DFT results

formula, symmetry, theory, volume [Å³/atom], lab value
monoclinic Rb2CuCl4, P21/c, r2SCAN+rVV10, 29.3, Rb2CuCl4 (Cmce): volume 28.70 Å³/atom (diffraction)
LiTiNiAl, F-43m, r²SCAN, 12.8, -